Calculated properties

DFT (PBE) run on HfTa2NbN4 (P3m1) finished: density = 10.55 g cm⁻³, avg. NN distance rNN = 2.015 angstrom, lattice parameter a = 3.219 angstrom, c = 12.08 angstrom, average distance from the Hf site to its 4 nearest neighbors = 2.093 angstrom
DFT-LDA run on tetragonal Mg7La (P4/mmm), (001)-plane biaxial strain: -2% (remark: doubtful: it includes the strain energy of another functional's geometry) finished: strain energy = -0.650 meV/atom
DFT (r2SCAN) run on monoclinic HfTi3O8 (Pm) finished: E_f = -3.34 eV atom⁻¹
optB88-vdW run on TaWS3Te (P3m1) finished: D(E) averaged from about 0.2 eV below to about 0.2 eV above EF = 0.728 states/eV per atom
PET-OMat-S (machine-learned potential) run on rhombohedral Hf2Zr2NbN5 (R-3m) finished: Hill shear modulus = 131.2 GPa, modulus of elasticity (Hill average) = 334.7 GPa, elastic constant C11 = 410.6 GPa, elastic constant C12 = 152.8 GPa, elastic constant C13 = 183.6 GPa, elastic constant C33 = 374.4 GPa
LDA (VWN) run on trigonal WMoSSe3 (P3m1) finished: calculated smallest valence-to-conduction band gap at the same k-point = 0.837 eV
DFT (PBEsol) run on trigonal SnSi3C4 (P3m1), (0001)-plane biaxial strain: +2% finished: cell volume per atom = 12.1 Å³/atom
DFT (PBEsol) run on EuAg3Hg2 (Cmmm) finished: cell volume per atom = 21.9 Å³/atom
DFT (r2SCAN) run on theta-CuGa2, (001)-plane biaxial strain: -2.25% finished: cell volume per atom = 14.8 Å³/atom [experiment: unstrained CuGa2 (P4/mmm): volume = 15.59 Å³/atom (diffraction)]
PBE+D3(BJ) run on tetragonal Cu2Cd3Sn3O8 (P4mm) finished: density = 6.960 g cm⁻³, avg. NN distance rNN = 2.141 angstrom, lattice parameter a = 3.856 angstrom, c = 15.22 angstrom, average distance from the Cu site to its 4 nearest neighbors = 1.959 angstrom
hybrid DFT (HSE06) run on rhombohedral Mg2AsBr (R3m) finished: calculated smallest valence-to-conduction band gap at the same k-point = 0.847 eV
PET-OMat-S (machine-learned potential) run on CoNi2Cu (R3m), -2.4% uniaxial strain along [11-20] finished: cell volume per atom = 10.9 Å³/atom